DFT results

* rhombohedral Co3NiTe8 (R-3): DFT (r2SCAN) mean atomic volume 21.0 A^3/atom
* hexagonal Sc2Te (P6_3/mmc): r²SCAN+rVV10 mean atomic volume 26.2 A^3/atom
* rhombohedral Al2GaIn2Sb5 (R3m), pressurized to 2 GPa: PET-OMat-S (machine-learned potential) mean atomic volume 31.3 A^3/atom
* tetragonal Hf3InZn2 (P4/mmm): r²SCAN+SOC mean atomic volume 18.9 A^3/atom
* monoclinic Hg3MgSSe2Te (Cm), -2.4% (100) biaxial strain: hybrid DFT (HSE06) mean atomic volume 28.4 A^3/atom
* tetragonal CaF4Rb2 (I4/mmm): PET-MAD-S 1.6 (machine-learned potential) mean atomic volume 19.6 A^3/atom
* AsOF (P-1): HSE06+D3 mean atomic volume 16.5 A^3/atom
* AlCTa2 MAX phase (P6_3/mmc): SCAN mean atomic volume 14.1 A^3/atom
* inverse spinel Zn2SnO4 (Imma): DFT (r2SCAN) mean atomic volume 11.6 A^3/atom
* tetragonal Cu4Pt (I4/m): MS-B86bl mean atomic volume 12.2 A^3/atom
* tetragonal ScTeZr (P4/nmm): DFT (r2SCAN) mean atomic volume 22.8 A^3/atom
* tetragonal CaPt2Y (P4/mmm), [001] axis strained uniaxially by +0.75%: PET-OMat-S (machine-learned potential) mean atomic volume 21.7 A^3/atom
* Ga2AlN2P (Imm2), +2.4% biaxial strain in the (001) plane: DFT-PBEsol mean atomic volume 14.0 A^3/atom
* YScV2O8 (I-4), +1.5% biaxial strain in the (001) plane: PET-MAD-S 1.6 (machine-learned potential) mean atomic volume 11.3 A^3/atom
* tetragonal Al3CoRu2 (P4/mmm): DFT (r2SCAN) mean atomic volume 12.7 A^3/atom
* ilmenite-type GeMgO3 (R-3), [0001] axis strained uniaxially by -3%: r²SCAN+D3(BJ) mean atomic volume 9.4 A^3/atom [experiment: unstrained GeMgO3 (R-3): volume = 9.67 Å³/atom (diffraction)]